{"formula": "Heusler Co2MnSi", "sg": "No. 225", "xc": "LAK", "site-resolved spin magnetic moment of Co [Bohr magnetons]": 1.14, "site-resolved spin magnetic moment of Mn [Bohr magnetons]": 3.20, "experiment": "ordered moment = 0.75 μB (Heusler, for Co), ordered moment = 3.57 μB (Heusler, for Mn)"}
{"formula": "cubic GdRh2", "sg": "No. 227", "xc": "AM05", "a-axis length [Å]": 7.454, "experiment": "a = 7.514 Å (C15 Cu2Mg type)"}
{"formula": "Ni3Sn-type lanthanum trialuminide", "xc": "DFT-HSE06", "a-axis length [Å]": 6.719, "unit-cell parameter c [Å]": 4.526, "experiment": "a = 6.667, c = 4.616 Å (Ni3Sn type, X-ray powder diffraction)"}
{"formula": "orthorhombic perovskite terbium orthoferrite", "xc": "DFT (LDA)", "volume [A^3/atom]": 9.9, "experiment": "volume = 11.39 Å³/atom (diffraction)"}
{"formula": "B2 nitinol", "sg": "No. 221", "xc": "revPBE", "net magnetic moment μ [μB per atom]": 0.00}
{"formula": "double perovskite Cs2NaFeCl6", "sg": "Fm-3m", "xc": "r2SCAN+D4", "remark": "in its own antiferromagnetic order", "net magnetic moment μ [μB per atom]": 0.00}
{"formula": "tetragonal barium molybdate", "case": "based on the r2SCAN crystal structure", "xc": "B3LYP", "theoretical energy gap [eV]": 5.91, "experiment": "optical gap = 4.43 eV (at an unstated temperature, by optical absorption, on a single crystal)"}
{"formula": "monoclinic Ga4SnS7", "sg": "No. 7", "xc": "rev-vdW-DF2", "formation energy from the elements [eV per atom]": -0.69}
{"formula": "Ba3Zr2S7", "sg": "P42/mnm", "xc": "DFT-r2SCAN", "volume [A^3/atom]": 26.9, "experiment": "volume = 26.32 Å³/atom (153 K, diffraction)"}
{"formula": "B2 ZrRu", "sg": "Pm-3m", "xc": "revPBE", "net magnetic moment μ [μB per atom]": 0.00}
{"formula": "triclinic AgBiP2S6", "sg": "No. 2", "xc": "B3LYP", "remark": "it relaxed far from the starting structure", "formation energy from the elements [eV per atom]": -0.29}
{"formula": "skutterudite CeRu4Sb12", "xc": "HSE06+D3", "volume [A^3/atom]": 22.4}
{"formula": "rutile-type cobalt fluoride", "xc": "BLYP", "a-axis length [Å]": 4.782, "unit-cell parameter c [Å]": 3.242, "experiment": "a = 4.695, c = 3.18 Å (rutile)"}
{"formula": "triclinic AgPd(IO3)3", "sg": "No. 2", "xc": "DFT-r2SCAN", "cohesive energy E_coh [eV per atom]": 2.90}
{"formula": "Bi2O2Se", "sg": "I4/mmm", "case": "on the r2SCAN structure", "xc": "DFT-HSE06", "theoretical energy gap [eV]": 1.10}
{"formula": "CsCl-type zirconium cobalt", "xc": "revPBE", "a-axis length [Å]": 3.216, "experiment": "a = 3.181 Å (diffraction)"}